EuAuIn (Pnma): calculated and measured properties

Band gap: calculated: DFT-PBE 0.00 eV; DFT-r2SCAN 0.00 eV | measured: 0 eV (metallic, no gap)
Volume: calculated: DFT-r2SCAN 25.08 Å³/atom; PBE+U 26.46 Å³/atom; DFT-PBE 25.62 Å³/atom | measured: 25.03 Å³/atom (diffraction)